First-principles data

[rev-vdW-DF2] CrBr3 in R-3, sheet, 1 layer: theoretical band gap = 1.54 eV; vs lab value: bulk CrBr3 (R-3): optical gap = 1.48 eV (1.6 K, photoluminescence)
[MACE-MPA-0 (machine-learned potential)] hexagonal Ni₂AsBi in No. 187, In_Bi, 1 in 8: substitution energy = -0.22 eV
[PBE] tetragonal YCrO₄ in No. 88, Ca_Y, 1 in 4: density of states within about 0.4 eV of the Fermi level = 0.329 states/eV per atom, spin polarisation near the Fermi level = 95.93 %, net spin moment of the cell = 3 μB, largest spin moment on one atom = 0.607 μB
[HSE06@PBE] trigonal Ga₃AlIn₂N₆ in No. 157, (10-10) surface plane, 4.9 Å film: theoretical band gap = 1.85 eV
[HSE06@PBE] rhombohedral KNaF₂ in No. 166, (11-20) surface plane, 8.7 Å film: electron affinity = 0.87 eV
[LDA] GeBiSbTe4 in R3m, sheet, 2 layers (remark: doubtful: it includes the strain energy of another functional's geometry): cleavage energy = 0.28 J/m2
[r2SCAN] CsCl-type AuZn, neutral Bᵢ, 32-atom cell, Au-rich (remark: doubtful: it includes the strain energy of another functional's geometry): formation energy = 2.48 eV
[PBE] rhombohedral CdZnTe₂ in No. 160, (11-20) surface plane, 4.5 Å film: theoretical smallest direct gap = 2.088 eV
[PBE] orthorhombic W₂MoSi₆ in No. 71: lattice constant a = 3.224 Å, lattice constant b = 7.865 Å, lattice constant c = 9.671 Å
[EAM (force field)] trigonal AgCu in No. 156 (remark: without LO-TO splitting): highest zone-center phonon frequency = 243 cm-1
[PET-OMAD-S (machine-learned potential)] hexagonal TaNb₃N₄ in No. 187, neutral V_Nb (site 2 of 2), 32-atom cell, from the pure elements: formation energy = 2.98 eV
[PBEsol] trigonal Co₂Cu in No. 164: longitudinal speed of sound in a polycrystal = 5.895 km/s, transverse speed of sound in a polycrystal = 3.160 km/s, elastic Debye temperature = 475.3 K
[SCAN] monoclinic BiSb₃Se₃Te₃ in No. 8, freestanding sheet, 1 layer: electron affinity = 4.64 eV
[WC] cubic KSrNbPO₆ in No. 216, neutral Hᵢ, 40-atom cell: density of states within about 0.4 eV of the Fermi level = 0.311 states/eV per atom
[r2SCAN] face-centered cubic Pd, (111) surface plane, 15.9 Å film: surface energy = 1.48 J/m2; vs lab value: Pd (fcc, Fm-3m): mean surface energy = 2.1 J/m²
[PBE] ReSTe in F-43m, (001) surface, 10.0 Å film: work function = 4.58 eV